Calculated properties

Calculations on Na2BePbP2 (space group P3m1) with HSE06 yield a lattice constant a of 3.802 Å, a lattice constant c of 10.48 Å, a density of 4.102 g/cm³, a mean distance to the nearest neighbour of 2.594 Å, a shortest distance from Pb to its first shell of neighbours of 2.619 Å and a longest distance from Pb to its first shell of neighbours of 2.619 Å.
With PBEsol, we obtain for tetragonal VNb2N3 (space group I4/mmm, No. 139) a lattice constant a of 3.046 Å, a lattice constant c of 12.84 Å, a density of 7.771 g/cm³ and a mean distance to the nearest neighbour of 2.087 Å.
With PBEsol, we obtain for monoclinic CrMgF5 (space group C2/c, No. 15) (all spins aligned parallel) a lattice constant a of 8.363 Å, a lattice constant b of 6.105 Å, a lattice constant c of 7.224 Å, a density of 3.421 g/cm³ and a mean distance to the nearest neighbour of 1.895 Å.
With r2SCAN+D3(BJ), we obtain for naphthalene (C10H8) (at 1.5 GPa) a lattice constant a of 7.462 Å, a lattice constant b of 5.716 Å, a lattice constant c of 7.642 Å, a density of 1.419 g/cm³, a mean distance to the nearest neighbour of 1.118 Å and a shortest distance from H to its first shell of neighbours of 1.081 Å. Experiment gives C10H8 (P21/c) a = 8.147, b = 6.003, c = 8.293 Å (single crystal, 295 K, synchrotron single-crystal X-ray diffraction, on the paper's own axes).